{"compound": "MnNi6Cu", "space_group": "P4/mmm", "method": "r2SCAN+rVV10", "mean atomic volume [Å^3/atom]": 11}
{"compound": "manganese zinc sulfide (MnZnS2)", "space_group": "P3m1", "system": "magnetic ordering: ferromagnetic", "method": "GGA-PBEsol", "net spin moment [μ_B/atom]": 1.2}
{"compound": "tin tantalum oxide (Sn2Ta2O7)", "space_group": "C2/m", "system": "biaxial ε∥ = +2%, (001) plane", "method": "PET-OMat-S (machine-learned potential)", "mean atomic volume [Å^3/atom]": 15, "observed": "unstrained Sn2Ta2O7 (Fd-3m): volume 13.04 Å³/atom (diffraction)"}
{"compound": "Ti8C2N3", "space_group": "C2/m", "method": "PET-OMat-S (machine-learned potential)", "remark": "without LO-TO splitting", "highest phonon wavenumber at q = 0 (without LO–TO splitting) [cm⁻¹]": 670}
{"compound": "AgCdSbS4", "space_group": "I-4", "system": "on the lattice of AgCdPS4", "method": "HSE06 hybrid DFT", "theoretical direct band gap [eV]": 2.447, "directionally averaged hole effective mass (harmonic mean) [m0]": 0.887}
{"compound": "AgCuS", "space_group": "Cmcm", "system": "-2% biaxial strain in the (001) plane", "method": "r2SCAN meta-GGA", "remark": "without LO-TO splitting", "highest phonon wavenumber at q = 0 (without LO–TO splitting) [cm⁻¹]": 313}
{"compound": "iridium palladium silicide (IrPdSi)", "space_group": "P4/nmm", "method": "SevenNet-l3i5 (machine-learned potential)", "mean atomic volume [Å^3/atom]": 14}
{"compound": "ordered Zr0.5Hf0.5WC2", "space_group": "C2/m", "method": "MACE-MPA-0 (machine-learned potential)", "lowest Γ-point phonon frequency excluding acoustic modes (imaginary reported as negative) [cm⁻¹]": 44.81}
{"compound": "tin platinum oxide (SnPtO4)", "space_group": "P2/m", "method": "r2SCAN meta-GGA", "E_f [eV per atom]": -1.2}
{"compound": "intermetallic CoCu6", "space_group": "R-3", "method": "PBEsol+DMFT", "theoretical energy gap [eV]": 0.0}
{"compound": "Ga2Al2BAs5", "space_group": "Cm", "system": "Cm site ordering, fraction of unlike pairs = 53%", "method": "r2SCAN meta-GGA", "ΔE relative to the Cm ordered structure (58% unlike pairs) [meV/atom]": 0.278}
{"compound": "chromium iron telluride (CrFe3Te4)", "space_group": "P-43m", "system": "(001) biaxial strain, ε∥ = -3%, ε⊥ = 0", "method": "r2SCAN meta-GGA", "remark": "doubtful", "strain energy [meV/atom]": 2.550, "⟨σ∥⟩ (tension positive) [GPa]": -0.948}